First-principles data

ISSb in C2/m, no. 12, Te on the I site, 1 in 12 by DD-PBE0 -> calculated widest band gap in the vicinity of the Fermi level 1.073 eV, net μ_spin per cell 1 μ_B, largest local spin magnetic moment μ_spin 0.477 μ_B; vs measured: undoped ISSb (phase not stated): optical gap 1.79 eV (indirect forbidden gap, powdered single crystals, diffuse reflectance)
CdP2 in Pna21 by HSE06 hybrid DFT -> unit cell dimension a 9.939 Å, lattice parameter b 5.439 Å, c lattice constant 5.208 Å; vs measured: a = 9.9, b = 5.408, c = 5.171 Å (diffraction, on the paper's own axes)
CuNi3Sn2Sb in Cm by r2SCAN meta-GGA -> calculated energy band gap 0.00 eV
C4TaTi7 in R3m, no. 160, neutral vacancy on the Ti sublattice (site 3 of 3), 24-atom cell, from the pure elements by TM (remark: doubtful: it includes the strain energy of another functional's geometry) -> formation energy E_f 4.97 eV
Al2Ga2Rh3(0001) in R-3m, no. 166, 6.7 Å film by GAM (remark: doubtful: it includes the strain energy of another functional's geometry) -> surface formation energy 0.95 J m-2
Ni3Si in Pm-3m, Al substituting for Ni, 1 in 24 by r2SCAN+rVV10 -> energy of substitution -0.26 eV
Pd6YZn5(010) in Cmmm, no. 65, 18.5 Å film by SOGGA (remark: doubtful: it includes the strain energy of another functional's geometry) -> surface formation energy 1.73 J m-2
CuO2Sr in Cmcm, no. 63, Na on the Sr site, 1 in 8 by N12 (remark: doubtful: it includes the strain energy of another functional's geometry) -> energy of substitution 2.90 eV